First-principles data

[PBE+D3(BJ)] monoclinic GaB₃N₃P (Cm, monoclinic): cell volume per atom = 11.4 Å^3/atom
[PW91] cubic lithium bismuthide: cell volume per atom = 19.3 Å^3/atom
[PBE] rhombohedral InGaN₂ (R3m, rhombohedral): cell volume per atom = 13.9 Å^3/atom
[MACE-MPA-0 (machine-learned potential)] orthorhombic GeWO₅ (Pmma, orthorhombic): cell volume per atom = 11.4 Å^3/atom
[r2SCAN] tetragonal TeMoO₆ (P4/mmm, tetragonal), P = 2.5 GPa: cell volume per atom = 13.3 Å^3/atom
[PBE+U] monoclinic CuNiSi₂O₆ (C2/c, monoclinic): cell volume per atom = 11.1 Å^3/atom
[PBEsol] trigonal Nb₂VN₃ (P3̄m1, trigonal), P = 1.5 GPa: cell volume per atom = 9.8 Å^3/atom
[rigid-ion Morse (force field)] monoclinic SnGe₂SiO₈ (Pm, monoclinic), uniaxial strain ∥ [010]: -4.5%: cell volume per atom = 9.6 Å^3/atom
[PET-MAD-S 1.6 (machine-learned potential)] InGa3N3As (P3m1): cell volume per atom = 14.9 Å^3/atom
[PBEsol] trigonal AIS (P3m1, trigonal): cell volume per atom = 24.1 Å^3/atom; vs lab value: AgInS2 (R-3m): volume 19.76 Å³/atom (diffraction)
[SevenNet-l3i5 (machine-learned potential)] tetragonal Sr₂SbF (P4/mmm, tetragonal): cell volume per atom = 29.8 Å^3/atom
[PBE+D3(BJ)] Se (P3121), -0.75% biaxial strain in the (0001) plane: cell volume per atom = 24.0 Å^3/atom; vs lab value: unstrained Se (P3221): volume 27.10 Å³/atom (diffraction)
[PET-OMAD-S (machine-learned potential)] tetragonal W₃VGeSi₇ (I4mm, tetragonal): cell volume per atom = 13.4 Å^3/atom
[WC] TlBiS2 (R-3m), +0.75% biaxial strain in the (0001) plane: cell volume per atom = 26.2 Å^3/atom; vs lab value: unstrained TlBiS2 (R-3m): volume 26.59 Å³/atom (295 K, diffraction)
[PET-MAD-S 1.6 (machine-learned potential)] CrPb2O5 (C2/m), +0.8% uniaxial strain along [100]: cell volume per atom = 16.3 Å^3/atom; vs lab value: unstrained CrPb2O5 (C2/m): volume 15.86 Å³/atom (diffraction)
[PBE+D3(BJ)] trigonal SnGeSSe₃ (P3m1, trigonal): cell volume per atom = 23.1 Å^3/atom
[PET-OMat-S (machine-learned potential)] trigonal AuSbTe₂ (P3m1, trigonal): cell volume per atom = 36.8 Å^3/atom
[PBEsol] beta-germanium(IV) nitride, initialized in the P63 phase: cell volume per atom = 12.4 Å^3/atom
[PET-MAD-S 1.6 (machine-learned potential)] hexagonal LiBaAs (P6̄m2, hexagonal): cell volume per atom = 27.3 Å^3/atom
[MACE-MPA-0 (machine-learned potential)] tetragonal BaYLi₂O₅ (P4/mmm, tetragonal) (remark: doubtful: it relaxed to a cell whose proportions differ from the given one's by over 8%): cell volume per atom = 12.5 Å^3/atom
[PBEsol] tetragonal SrBaPb₂S₆ (I4̄2m, tetragonal), P = 2 GPa: cell volume per atom = 26.6 Å^3/atom
[r2SCAN] tetragonal SrLaCuO₄ (I4mm, tetragonal), +3% (001) biaxial strain: cell volume per atom = 13.6 Å^3/atom
[SevenNet-l3i5+D3(BJ) (machine-learned potential)] cubic indium(III) nitride (F4̄3m, cubic): cell volume per atom = 15.9 Å^3/atom; vs lab value: InN (P63mc): volume 15.39 Å³/atom (diffraction)
[Stillinger-Weber (force field)] orthorhombic Hg₂Cd₂SeSTe₂ (Pmm2, orthorhombic): cell volume per atom = 29.9 Å^3/atom
[r2SCAN] orthorhombic TiTa₂Al₉ (Fmmm, orthorhombic), +0.5% (001) biaxial strain: cell volume per atom = 15.8 Å^3/atom
[PET-MAD-S 1.6 (machine-learned potential)] Ag3Cu3Sn2 (Pm): cell volume per atom = 16.6 Å^3/atom
[PET-MAD-S 1.6 (machine-learned potential)] tetragonal Mg₂CdHg₂Te₅ (I4̄m2, tetragonal), +3% (110) biaxial strain: cell volume per atom = 35.3 Å^3/atom
[r2SCAN] tetragonal Sr₂ZrTiO₆ (I4/m, tetragonal): cell volume per atom = 13.0 Å^3/atom
[PBEsol] tetragonal Hf₃ZrO₈ (P4̄m2, tetragonal), +0.75% (100) biaxial strain: cell volume per atom = 11.0 Å^3/atom
[PBEsol] tetragonal GST124 (I4̄m2, tetragonal), P = 1 GPa: cell volume per atom = 30.1 Å^3/atom
[PBEsol] monoclinic Ti₃GeO₈ (Pm, monoclinic), uniaxial strain ∥ [010]: -1%: cell volume per atom = 15.8 Å^3/atom
[PBE] cubic Tb₄Mn₇Si₆ (Im3̄m, cubic): cell volume per atom = 16.7 Å^3/atom